crystal; symmetry; case; method; remark; result; observed
Al3PAsSb; P3m1; -; PET-OMat-S (machine-learned potential); -; "Hill shear modulus 35.52 GPa; VRH Young's modulus 89.57 GPa; elastic constant C11 112.9 GPa; elastic constant C12 36.98 GPa; elastic constant C13 32.73 GPa; elastic constant C33 131.6 GPa"; -
Hg₃Sb₂; Pn3̄m; -; SevenNet-l3i5 (machine-learned potential); -; V/N 33.9 Å³/atom; -
ReGe2; I4/mmm; -; PBE; without LO-TO splitting; ω_max(Γ) 253 cm^-1; -
MgCu₃O₄; P3m1; -; RPBE; doubtful; net magnetization 0.08 μ_B/atom; -
MoSeTe; Imm2; Imm2 ordering, 55% unlike pairs; rev-vdW-DF2; -; "D_calc 7.225 g/cm3; average distance from each atom to its closest neighbor 2.604 Å; lattice parameter along the a axis 3.417 Å; unit-cell edge length b 27.58 Å; c 5.903 Å"; -
MgIrP₂; R3m; -; PET-OMat-S (machine-learned potential); -; V/N 21.0 Å³/atom; -
L11 CoPt; -; AFM stacking of FM (0001) layers; PBE; -; "D(E) averaged from about 0.4 eV below to about 0.4 eV above E_F 1.436 states/eV per atom; maximum site-projected spin moment 1.782 Bohr magnetons"; CoPt (P4/mmm): ordered moment = 1.7 μB (for Co, on a powder)
MgNi₃O₄; R3̄m; biaxially strained by -2.4% in the (112̄0) plane; rigid-ion Morse (force field); -; V/N 9.0 Å³/atom; -
MgPbSSe; R3m; -; rSCAN; doubtful: it includes the strain energy of another functional's geometry; formation energy per atom -1.05 eV per atom; -
bcc Fe; -; -; LDA; -; "elastic constant C11 367.9 GPa; elastic constant C12 202.9 GPa; elastic constant C44 148.7 GPa; ν_VRH 0.302; longitudinal wave speed c_L in a polycrystal 6.839 km s⁻¹; transverse wave speed c_T in a polycrystalline solid 3.639 km s⁻¹"; C11 = 226 GPa (α, 298 K), C12 = 135 GPa (α, single crystal, 298 K), C44 = 116 GPa (α, 298 K), Poisson's ratio = 0.29 (Armco iron), longitudinal speed of sound = 5957 m/s (293 K), transverse speed of sound = 3226 m/s (bcc, polycrystal)
BaCaHf₂O₆; P4/mmm; -; PBE0; -; calculated E_gap 5.96 eV; -
ZrTiGeSi₃; C2; biaxially strained by -2% in the (001) plane; PBE; -; "longest Ti–neighbour distance in the first coordination sphere 3.315 Å; strain component in the direction normal to (001) 0.648 %"; -
LiOH; P4/nmm; biaxially strained by +1% in the (001) plane; r2SCAN+D3(BJ); -; "lattice parameter along the a axis 3.510 Å; c 4.032 Å; D_calc 1.601 g/cm3; average distance from each atom to its closest neighbor 1.289 Å; min. Li–1NN distance 1.941 Å; longest Li–neighbour distance in the first coordination sphere 1.941 Å"; "unstrained LiOH (P4/nmm): density = 1.46 g/cm³ (293 K); unstrained LiOH (tetragonal, P4/nmm): a = 3.549, c = 4.334 Å (single crystal, single-crystal neutron diffraction)"
Ta₂NbN₃; P6̄; -; PBE; doubtful: it includes the strain energy of another functional's geometry; formation energy per atom -1.18 eV per atom; -
Ca₂SnGeF₈; P4mm; lattice parameters set to Sr₂SnGeF₈ values; r2SCAN+rVV10; doubtful; m_h* (harmonic average over directions) 3.907 m_e; -
Cs3ZnCl5; I4/mcm; +1% uniaxial strain along [100]; SevenNet-l3i5 (machine-learned potential); -; V/N 36.6 Å³/atom; unstrained Cs3ZnCl5 (I4/mcm): volume = 34.39 Å³/atom (292 K, diffraction)
SnS; -; isolated sheet, lattice parameters set to SnSe values; HSE06@PBE; -; E_vac − E_VBM 5.39 eV; -
CdZrO₃; R3c; biaxially strained by +0.5% in the (101̄0) plane; MACE-MPA-0+D3(BJ) (machine-learned potential); -; "strain energy 0.450 meV per atom; mean biaxial stress (tension positive) 1.090 GPa"; -
Sr4RhSbO8; C2/m; +2.25% uniaxial strain along [010]; PET-MAD-S 1.6 (machine-learned potential); -; "strain energy 4.991 meV per atom; uniaxial stress (tension positive) 4.798 GPa"; -
Mo₂CoNiP₂; P6̄2m; biaxially strained by +1% in the (0001) plane; PBE; -; V/N 12.4 Å³/atom; -
NaLiPd₆; C2/m; biaxially strained by +2% in the (001) plane; PET-OMat-S (machine-learned potential); -; "strain energy 4.326 meV per atom; mean biaxial stress (tension positive) 2.104 GPa"; -
ZrRuC; P6̄2m; biaxially strained by +1.2% in the (112̄0) plane; PBE; -; "D(E) averaged from about 0.2 eV below to about 0.2 eV above E_F 0.490 states/eV per atom; strain energy 4.953 meV per atom; mean biaxial stress (tension positive) 5.276 GPa"; -
CsAuF₂; R3̄m; lattice parameters set to CsAgF₂ values; PBEsol+U; doubtful: the gap is so narrow that the bands may be inverted; m_h* (harmonic average over directions) 1.951 m_e; -
Ga₃BIn; Pm3̄m; -; MACE-MPA-0 (machine-learned potential); -; "elastic constant C11 43.65 GPa; elastic constant C12 53.64 GPa; elastic constant C44 9.26 GPa"; -
Al₅BN₆; R3; +1.2% strain applied along the [0001] axis; PBEsol; -; average transverse strain -0.237 %; -
In₃Ga₂N₅; R3m; -; HSE06; -; calculated E_gap 0.90 eV; -
MoSiC₂; P3m1; +2.4% biaxial (0001) strain at constant perpendicular cell length; PET-OMat-S (machine-learned potential); without LO-TO splitting; ω_max(Γ) 719 cm^-1; -
Cs2S3; Cmc21; -; LDA; -; minimum optical phonon frequency ω_min at the Γ point (imaginary modes negative) 34.56 cm^-1; -
LiAuPbN₂; P4̄m2; -; PBE; -; minimum optical phonon frequency ω_min at the Γ point (imaginary modes negative) -90.69 cm^-1; -
FeCoF₄; Cmmm; -; HSEsol; -; net magnetization 0.17 μ_B/atom; -
Y₂TaNbO₈; C2; -1.5% strain applied along the [001] axis; MACE-MPA-0 (machine-learned potential); -; V/N 12.7 Å³/atom; -
GaY₂BP₄; Pm; -; PET-MAD-S 1.6 (machine-learned potential); -; formation energy per atom -0.82 eV per atom; -